PBEsol gives Hf3TiS8 [C2/m] an arithmetic mean of the Voigt and Reuss shear moduli of 47.38 GPa, a Hill Young's modulus E_H of 115.3 GPa, a Poisson's ratio ν_H in the Hill approximation of 0.217, a v_L (polycrystal) of 4.818 km s⁻¹, a transverse wave speed c_T in a polycrystalline solid of 2.896 km s⁻¹ and a Debye temperature derived from elastic moduli of 348.0 K.

PBEsol predicts that AuRbS2 [No. 127] has an arithmetic mean of the Voigt and Reuss shear moduli of 13.18 GPa, a Hill Young's modulus E_H of 33.88 GPa, a C11 of 35.16 GPa, a C12 of 14.25 GPa, a C13 of 12.94 GPa and a C33 of 112.0 GPa.

PET-OMat-S (machine-learned potential) predicts that Cu6Tl2SeS3 [No. 8] has an arithmetic mean of the Voigt and Reuss shear moduli of 13.31 GPa, a Hill Young's modulus E_H of 35.86 GPa, a max. Γ phonon freq. (computed cell) of 318.5 cm⁻¹, a ΔE_mix vs. C2/m TlCu3Se2 and C2/m TlCu3S2 of 2.763 meV atom⁻¹, a Poisson's ratio ν_H in the Hill approximation of 0.347 and a v_L (polycrystal) of 2.828 km s⁻¹.

PET-OMAD-S (machine-learned potential) gives AgCoMg2 [No. 123] an arithmetic mean of the Voigt and Reuss shear moduli of 35.36 GPa, a Hill Young's modulus E_H of 92.66 GPa, a C11 of 122.7 GPa, a C12 of 58.54 GPa, a C13 of 74.14 GPa and a C33 of 83.57 GPa.

PET-MAD-S 1.6 (machine-learned potential) gives Hf2TaCN [R3m] an arithmetic mean of the Voigt and Reuss shear moduli of 115.3 GPa, a Hill Young's modulus E_H of 289.4 GPa, a C11 of 366.7 GPa, a C12 of 101.8 GPa, a C13 of 116.5 GPa and a C33 of 368.3 GPa.

PET-OMAD-S (machine-learned potential) predicts that In2TeS4 [I4/m] has an arithmetic mean of the Voigt and Reuss shear moduli of 16.68 GPa, a Hill Young's modulus E_H of 39.57 GPa, a C11 of 41.80 GPa, a C12 of 0.34 GPa, a C13 of 9.88 GPa and a C33 of 78.94 GPa.

PBEsol gives Al6P4AsSb [P3m1] an arithmetic mean of the Voigt and Reuss shear moduli of 39.18 GPa, a Hill Young's modulus E_H of 100.4 GPa, a C11 of 134.7 GPa, a C12 of 52.64 GPa, a C13 of 39.88 GPa and a C33 of 155.6 GPa.

PET-OMAD-S (machine-learned potential) predicts that Cu3Ir [No. 47] has an arithmetic mean of the Voigt and Reuss shear moduli of 56.80 GPa, a Hill Young's modulus E_H of 155.1 GPa, a Poisson's ratio ν_H in the Hill approximation of 0.365, a v_L (polycrystal) of 4.532 km s⁻¹, a transverse wave speed c_T in a polycrystalline solid of 2.087 km s⁻¹ and a Debye temperature derived from elastic moduli of 304.2 K.

SevenNet-l3i5+D3(BJ) (machine-learned potential) predicts that LiTeO3F [No. 12] (remark: doubtful: it relaxed to a cell whose proportions differ from the given one's by over 8%) has an arithmetic mean of the Voigt and Reuss shear moduli of 14.27 GPa, a Hill Young's modulus E_H of 37.40 GPa and a Poisson's ratio ν_H in the Hill approximation of 0.311.

PET-OMat-S (machine-learned potential) gives TaGeSb [No. 129] an arithmetic mean of the Voigt and Reuss shear moduli of 71.87 GPa, a Hill Young's modulus E_H of 181.3 GPa, a C11 of 178.5 GPa, a C12 of 108.6 GPa, a C13 of 73.50 GPa and a C33 of 279.1 GPa.

MACE-MPA-0 (machine-learned potential) gives ScAl4P3Se3 [Pmm2] an arithmetic mean of the Voigt and Reuss shear moduli of 22.05 GPa, a Hill Young's modulus E_H of 57.77 GPa, a Poisson's ratio ν_H in the Hill approximation of 0.310, a v_L (polycrystal) of 5.144 km s⁻¹, a transverse wave speed c_T in a polycrystalline solid of 2.698 km s⁻¹ and a Debye temperature derived from elastic moduli of 311.2 K.

SevenNet-0 (machine-learned potential) gives W3Nb [No. 71] an arithmetic mean of the Voigt and Reuss shear moduli of 51.49 GPa, a Hill Young's modulus E_H of 146.0 GPa, a Poisson's ratio ν_H in the Hill approximation of 0.418, a v_L (polycrystal) of 4.760 km s⁻¹, a transverse wave speed c_T in a polycrystalline solid of 1.788 km s⁻¹ and a Debye temperature derived from elastic moduli of 236.8 K.

SevenNet-0 (machine-learned potential) predicts that MnPd2 [C2/m] (remark: not the ground state) has an arithmetic mean of the Voigt and Reuss shear moduli of 32.24 GPa, a Hill Young's modulus E_H of 87.92 GPa, a Poisson's ratio ν_H in the Hill approximation of 0.363, a v_L (polycrystal) of 3.934 km s⁻¹, a transverse wave speed c_T in a polycrystalline solid of 1.822 km s⁻¹ and a Debye temperature derived from elastic moduli of 246.3 K.

PET-OMat-S (machine-learned potential) gives MgKRbCl4 [No. 107] an arithmetic mean of the Voigt and Reuss shear moduli of 10.10 GPa, a Hill Young's modulus E_H of 26.07 GPa, a C11 of 39.45 GPa, a C12 of 9.62 GPa, a C13 of 12.70 GPa and a C33 of 38.38 GPa.

PBEsol predicts that HfZnF6 [No. 225] has an arithmetic mean of the Voigt and Reuss shear moduli of 32.73 GPa, a Hill Young's modulus E_H of 87.65 GPa, a C11 of 191.8 GPa, a C12 of 40.11 GPa and a C44 of 17.16 GPa.

LDA gives Mg4SrBaAs4 [No. 12] an arithmetic mean of the Voigt and Reuss shear moduli of 38.00 GPa, a Hill Young's modulus E_H of 92.27 GPa, a max. Γ phonon freq. (computed cell) of 309.1 cm⁻¹, a Poisson's ratio ν_H in the Hill approximation of 0.214, a v_L (polycrystal) of 5.005 km s⁻¹ and a transverse wave speed c_T in a polycrystalline solid of 3.019 km s⁻¹.

MACE-MPA-0 (machine-learned potential) predicts that AlZn2Cu4 [No. 139] has an arithmetic mean of the Voigt and Reuss shear moduli of 32.42 GPa, a Hill Young's modulus E_H of 87.49 GPa, a C11 of 154.6 GPa, a C12 of 40.81 GPa, a C13 of 90.89 GPa and a C33 of 118.9 GPa.

MACE-MPA-0 (machine-learned potential) gives Al5Rh3Cu2 [No. 123] an arithmetic mean of the Voigt and Reuss shear moduli of 72.72 GPa, a Hill Young's modulus E_H of 189.8 GPa, a C11 of 219.3 GPa, a C12 of 130.4 GPa, a C13 of 130.8 GPa and a C33 of 240.1 GPa.

PBEsol predicts that Zn2CaAs2 [No. 164] has an arithmetic mean of the Voigt and Reuss shear moduli of 34.35 GPa, a Hill Young's modulus E_H of 87.48 GPa, a C11 of 132.6 GPa, a C12 of 40.02 GPa and a C13 of 31.53 GPa.

PET-OMat-S (machine-learned potential) gives ZnNi2Mo [No. 123] an arithmetic mean of the Voigt and Reuss shear moduli of 83.53 GPa, a Hill Young's modulus E_H of 217.9 GPa, a C11 of 324.4 GPa, a C12 of 101.0 GPa, a C13 of 148.7 GPa and a C33 of 232.9 GPa.

HSE06+D3(BJ) gives Ga2TeSH2 [No. 1] (remark: doubtful: the cell is unstable against strain in DFT) an arithmetic mean of the Voigt and Reuss shear moduli of 14.21 GPa, a Hill Young's modulus E_H of 34.19 GPa and a Poisson's ratio ν_H in the Hill approximation of 0.203.

PET-OMat-S (machine-learned potential) gives BaSrNI [No. 187] an arithmetic mean of the Voigt and Reuss shear moduli of 20.16 GPa, a Hill Young's modulus E_H of 51.23 GPa, a C11 of 64.60 GPa, a C12 of 26.46 GPa, a C13 of 20.05 GPa and a C33 of 72.36 GPa.

PBEsol gives gray As [R-3m] an arithmetic mean of the Voigt and Reuss shear moduli of 38.79 GPa, a Hill Young's modulus E_H of 94.70 GPa, a C11 of 145.5 GPa, a C12 of 47.28 GPa, a C13 of 31.22 GPa and a C33 of 57.56 GPa. Experimentally, As (R-3m) has a Young's modulus of 75.8 GPa, a C11 of 123.6 GPa (α-As), a C12 of 19.7 GPa (α-As), a C13 of 62.3 GPa (295 K, quoted from Pace et al.) and a C33 of 59.1 GPa (α-As).

PET-MAD-S 1.6 (machine-learned potential) gives GaZnTiZr [No. 119] an arithmetic mean of the Voigt and Reuss shear moduli of 53.92 GPa, a Hill Young's modulus E_H of 138.2 GPa, a C11 of 166.6 GPa, a C12 of 65.52 GPa, a C13 of 78.66 GPa and a C33 of 170.1 GPa.

PET-OMat-S (machine-learned potential) gives In7P5Sb2 [No. 160] an arithmetic mean of the Voigt and Reuss shear moduli of 23.52 GPa, a Hill Young's modulus E_H of 60.76 GPa, a C11 of 83.83 GPa, a C12 of 31.08 GPa, a C13 of 27.93 GPa and a C33 of 96.36 GPa.

SevenNet-0 (machine-learned potential) predicts that AlPt5Hf [No. 123] has an arithmetic mean of the Voigt and Reuss shear moduli of 48.57 GPa, a Hill Young's modulus E_H of 134.7 GPa, a C11 of 261.0 GPa, a C12 of 192.7 GPa, a C13 of 168.9 GPa and a C33 of 213.7 GPa.

MACE-MPA-0 (machine-learned potential) gives Nb2Pt3 [Immm] an arithmetic mean of the Voigt and Reuss shear moduli of 96.78 GPa, a Hill Young's modulus E_H of 253.1 GPa, a Poisson's ratio ν_H in the Hill approximation of 0.308, a v_L (polycrystal) of 4.716 km s⁻¹, a transverse wave speed c_T in a polycrystalline solid of 2.486 km s⁻¹ and a Debye temperature derived from elastic moduli of 326.0 K.

PET-OMat-S (machine-learned potential) gives BeHg3Te3S [R3m] an arithmetic mean of the Voigt and Reuss shear moduli of 14.62 GPa, a Hill Young's modulus E_H of 38.97 GPa, a max. Γ phonon freq. (computed cell) of 514.8 cm⁻¹, a ΔE_mix vs. P-43m BeHg3Te4 and P-43m BeHg3S4 of 13.60 meV atom⁻¹, a Poisson's ratio ν_H in the Hill approximation of 0.333 and a v_L (polycrystal) of 2.884 km s⁻¹.

MACE-MPA-0 (machine-learned potential) predicts that CdK2O2 [No. 139] has an arithmetic mean of the Voigt and Reuss shear moduli of 13.41 GPa, a Hill Young's modulus E_H of 34.71 GPa, a C11 of 41.01 GPa, a C12 of 14.89 GPa, a C13 of 17.58 GPa and a C33 of 85.72 GPa.

PET-MAD-S 1.6 (machine-learned potential) gives W2Nb2CN3 [No. 156] an arithmetic mean of the Voigt and Reuss shear moduli of 195.7 GPa, a Hill Young's modulus E_H of 473.3 GPa, a C11 of 502.1 GPa, a C12 of 168.1 GPa, a C13 of 131.1 GPa and a C33 of 576.7 GPa.

PBEsol gives AlCd2AgS4 [No. 121] an arithmetic mean of the Voigt and Reuss shear moduli of 19.33 GPa, a Hill Young's modulus E_H of 52.90 GPa, a C11 of 83.73 GPa, a C12 of 59.60 GPa and a C13 of 59.14 GPa.

PET-OMAD-S (machine-learned potential) predicts that Be5CdTe6 [P31m] has an arithmetic mean of the Voigt and Reuss shear moduli of 30.15 GPa, a Hill Young's modulus E_H of 76.34 GPa, a C11 of 96.80 GPa, a C12 of 37.67 GPa, a C13 of 26.34 GPa and a C33 of 115.4 GPa.